Calculated properties

According to rSCAN, an atomically thin sheet of LuLaTe6 (at an in-plane biaxial strain of +2.4%) (remark: doubtful) has a density of electronic states g(E) within roughly 0.4 eV on either side of the Fermi level of 0.274 states/eV per atom.
At the PW91 level, PtAu (space group P4/mmm, No. 123) shows a G_Hill of 31.35 GPa, a Young's modulus (Voigt–Reuss–Hill average) of 89.09 GPa, a Poisson's ratio (Voigt–Reuss–Hill average) of 0.421, a longitudinal wave velocity of the polycrystalline aggregate of 3.447 km/s, a polycrystalline transverse sound velocity of 1.273 km/s and an elastic Debye temperature θD of 167.9 K.
According to DFT-PBEsol, C14 HfAl2 has a density of electronic states g(E) within roughly 0.4 eV on either side of the Fermi level of 0.360 states/eV per atom.
At the PBE+D3 level, an atomically thin sheet of ordered InSe0.5S0.5 (space group P3m1, No. 156) (1-layer) shows a harmonic mean of the directional hole effective masses of 3.810 m₀.
At the DFT-PBEsol level, the (11-20) surface of Al2NP (space group P3m1) (5.2 Å film) shows a specific surface energy of 0.80 J m-2.
At the DFT (LDA) level, LiGaSe2 (space group R3m) (remark: doubtful: it includes the strain energy of another functional's geometry) shows a formation energy from the elements of -0.76 eV/atom.
According to DFT-PBEsol, a neutral B vacancy (site 1 of 3) in LaB12Pb (space group P4/mmm, No. 123) (supercell of 28 atoms) has a mean outward NN displacement Δr around the defect of 0.030 angstrom and a maximum host-atom displacement Δr_max of 0.234 angstrom.
According to DFT (LDA), the (11-20) facet of ScZnInO4 (space group R3m, No. 160) (8.6 Å thick film) has an E_vac − E_VBM of 5.77 eV.
At the SevenNet-l3i5+D3(BJ) (machine-learned potential) level, a neutral In vacancy in ordered In0.5Ga0.5Se (space group P-6m2, No. 187) (vs. pure elements, 32 atoms/cell) shows an E_form of 1.70 eV.
At the HSE06@PBE level, a thin film exposing the (110) face of LiAlF4 (about 9 Å thick, with bromine in place of the outermost fluorine) shows a theoretical Eg of 5.86 eV.
According to HSE06@PBE, the (101) facet of rutile SnO2 (space group P42/mnm, No. 136) (10.8 Å thick film) has an E_vac − E_VBM of 8.58 eV. Experimentally, SnO2 (rutile, P42/mnm) has an ionisation energy of 8.5 eV.
At the DFT-r2SCAN level, the (001) surface of ZrGeO4 (space group I41/a) (5.3 Å film) shows a specific surface energy of 1.11 J m-2.
According to AM05, BaBi2Cl8 (space group C2/m, No. 12) has an electron effective mass m* of 0.63 m₀.
According to PBE+D3(BJ), Sb2SeTe2 (space group R3m) has a cell parameter a of 4.193 angstrom, a cell length c of 29.09 angstrom, a ρ of 6.496 g/cm^3, an average nearest-neighbor distance ⟨dNN⟩ of 2.954 angstrom and an average layer-to-layer distance of 9.698 angstrom.
According to PW91, a thin film exposing the (10-10) face of Ag (about 10 Å thick, with copper in place of the outermost silver) has a density of electronic states g(E) within roughly 0.2 eV on either side of the Fermi level of 0.289 states/eV per atom.
At the DFT-PBE level, the (10-10) facet of Li5Mg (space group P-62m, No. 189) (18.3 Å thick film) (remark: doubtful: it includes the strain energy of another functional's geometry) shows a specific surface energy of 0.52 J m-2.
At the DFT-PBE level, BaSr3Zr4O12 (space group Pm, No. 6) shows an excess enthalpy over a mechanical mixture of Pnma SrZrO3 and Pnma BaZrO3 of 9.296 meV atom⁻¹.
According to DFT-PBEsol, TiRuO4 (space group Cmmm) has a volume of 10.4 Å³ per atom.
According to vdW-DF, As substituting for Ge in Ti2Pt2GeSi (space group P-4m2, No. 115) (site fraction 1/4) (remark: doubtful: the moment doesn't fit the electron count, so bands are partly filled on this k-mesh) has a total magnetization of the cell of 0.689 μB and a highest spin magnetic moment among all atomic sites of 0.110 μB.
According to DFT (LDA), a neutral O vacancy in ThOSe (space group P4/nmm, No. 129) (supercell of 24 atoms) has a theoretical largest energy gap near the Fermi level of 0.483 eV and a theoretical highest occupied to lowest unoccupied eigenvalue gap of 0.448 eV. When undoped ThOSe (P4/nmm) is measured, the band gap is 1.65 eV (single crystal, single-crystal optical absorption).
At the PBE+D3(BJ) level, a sheet of tetragonal BiOI (space group P4/nmm) (1 layer) shows an E_vac − E_CBM of 4.67 eV.
At the PET-MAD-S 1.6 (machine-learned potential) level, TiVWN3 (space group Amm2, No. 38) shows a lowest ω_opt(Γ) (< 0 if imaginary) of 183.4 cm-1.
According to DFT-PBE, Al4AsP2Sb (space group Cm, No. 8) (remark: doubtful) has an electron effective mass m* of 0.34 m₀.
At the DFT-PBEsol level, zinc-blende AlP (space group F-43m) shows a harmonic mean of the directional hole effective masses of 0.340 m₀ and a highest phonon frequency at q = 0 for the cell used in the calculation of 434.6 cm-1.